Task: estimate the r2SCAN+rVV10 result for tetragonal Ba3Ge4Se [I4/mcm, #140].
Answer: average volume per atom 30.8 A^3/atom

Task: estimate the r2SCAN+U+rVV10 result for Li2V4O11 [P-1].
Answer: average volume per atom 15.4 A^3/atom

Task: estimate the r2SCAN result for tetragonal SnPtCoMn [P42/mmc, #131].
Answer: average volume per atom 15.2 A^3/atom

Task: estimate the r2SCAN+rVV10 result for tetragonal BiW3Ta26 [P4/mmm, #123].
Answer: average volume per atom 17.9 A^3/atom

Q: What does r2SCAN+rVV10 give for rhombohedral Nb3CsO6 [R-3c, #167]?
A: The average volume per atom is 16.9 A^3/atom.

Task: estimate the PBEsol result for tetragonal Cu2SeS [I-42d, #122].
Answer: average volume per atom 18.2 A^3/atom

Q: What does PBEsol give for VSi2 [Cmcm]?
A: The average volume per atom is 12.7 A^3/atom.
As measured, VSi2 (P6422) has a volume of 12.82 Å³/atom (diffraction).

Q: What does r2SCAN+rVV10 give for SrY2Al2Ge2Te3 [Cm]?
A: The average volume per atom is 28.5 A^3/atom.